First-principles data

According to r2SCAN+U, Sr<sub>2</sub>FeRuO<sub>6</sub> (space group P-1) has a net magnetization of 0.00 Bohr magnetons per atom. According to r2SCAN, Na<sub>2</sub>HgIn (space group F-43m) has an E<sub>f</sub> of -0.24 eV/atom. At the r2SCAN level, K<sub>2</sub>ZnSi (space group Cmcm) shows a ρ<sub>calc</sub> of 2.34 g cm⁻³, an E<sub>compound</sub> − E<sub>competing</sub> phases of 0 meV atom⁻¹ and a cohesive energy per atom of 2.06 eV/atom. At the r2SCAN level, lithium titanosilicate (space group P-1) shows a bulk modulus B of 72 GPa. According to HSE06, Cs2AgCuF6 (space group Fm-3m) has a volume of 17.2 Å³/atom. At the r2SCAN+U level, CsFeO<sub>2</sub> (space group Ima2) shows a maximum local magnetic moment of 3.67 μB, a μ<sub>0M</sub> of 0.00 T and an E(lowest non-FM order) − E(FM) of -359 meV per magnetic atom. As measured, CsFeO2 (Pbca) has an ordered moment of 3.9 μB (for Fe, neutron powder diffraction). According to r2SCAN, Na2GaAlC2 (space group P-4m2) has a net magnetization of 0.00 Bohr magnetons per atom. At the PBE level, Nd<sub>3</sub>B<sub>2</sub>N<sub>4</sub> (space group Immm) shows a bulk modulus B of 147 GPa. At the r2SCAN level, NaCuTiSe<sub>3</sub> (space group Cmcm) shows a ρ<sub>calc</sub> of 4.99 g cm⁻³, a cohesive energy per atom of 3.93 eV/atom and a DOS at the Fermi level of 0.12 per eV per atom. At the r2SCAN level, Mn4H9 (space group R-3m) shows a maximum local magnetic moment of 3.36 μB, a μ<sub>0M</sub> of 0.00 T, a modulus of the electron spin polarization P(E<sub>F</sub>) of 0.0 % and an E(lowest non-FM order) − E(FM) of -25.9 meV per magnetic atom. According to r2SCAN, BaGaSn (space group I4<sub>1</sub>md) has a ρ<sub>calc</sub> of 5.69 g cm⁻³, an E<sub>compound</sub> − E<sub>competing</sub> phases of 68 meV atom⁻¹, a cohesive energy per atom of 3.32 eV/atom and a DOS at the Fermi level of 0.60 per eV per atom. At the r2SCAN level, BaLa<sub>2</sub>ThO<sub>6</sub> (space group P-3m1) shows a computed bandgap of 3.56 eV. According to PBE, Li<sub>8</sub>Ag<sub>3</sub>O<sub>8</sub> (space group Pmm2) has an E<sub>f</sub> of -1.15 eV/atom. At the PBE level, Ti6Ni7Ge6 (space group Cm) (no spin) shows a ρ<sub>calc</sub> of 6.75 g cm⁻³, a cohesive energy per atom of 5.23 eV/atom and a DOS at the Fermi level of 0.16 per eV per atom. At the r2SCANh level, Ba<sub>2</sub>SnPoO<sub>6</sub> (space group I4/m) shows a computed bandgap of 2.69 eV. According to r2SCAN, Li2CuCl4 (space group C2/m) has a Cl Bader charge of -0.71 e. At the HSE06 level, chalcopyrite lithium aluminum ditelluride shows a computed lowest direct bandgap of 3.09 eV. At the PBE level, Ca<sub>2</sub>La<sub>7</sub>Cu<sub>2</sub>Sb<sub>9</sub> (space group P-3) shows a ρ<sub>calc</sub> of 5.91 g cm⁻³, an E<sub>compound</sub> − E<sub>competing</sub> phases of 22 meV atom⁻¹, a cohesive energy per atom of 4.31 eV/atom and a DOS at the Fermi level of 0.14 per eV per atom. At the r2SCAN+rVV10 level, GdCr<sub>2</sub> (space group C2) shows a bulk modulus B of 59 GPa. According to r2SCAN+U, Cu<sub>3</sub>Ni<sub>2</sub>Au<sub>2</sub>O<sub>8</sub> (space group P-1) has a ρ<sub>calc</sub> of 7.03 g cm⁻³ and an E<sub>compound</sub> − E<sub>competing</sub> phases of 76 meV atom⁻¹. At the PBE level, LiTi2Cl6 (space group Fdd2) shows a ρ<sub>calc</sub> of 2.65 g cm⁻³, an E<sub>compound</sub> − E<sub>competing</sub> phases of 53 meV atom⁻¹ and a cohesive energy per atom of 3.93 eV/atom. According to PBE, Zr<sub>4</sub>CuHg<sub>3</sub> (space group I4/mmm) has a ρ<sub>calc</sub> of 10.42 g cm⁻³, a cohesive energy per atom of 3.74 eV/atom and a DOS at the Fermi level of 1.08 per eV per atom. At the HSE06 level, LiBeSb (space group P63mc) shows a computed lowest direct bandgap of 1.77 eV. At the r2SCAN+rVV10 level, KNaB2S4 (space group P-1) shows a ρ<sub>calc</sub> of 2.20 g cm⁻³ and a cohesive energy per atom of 4.27 eV/atom.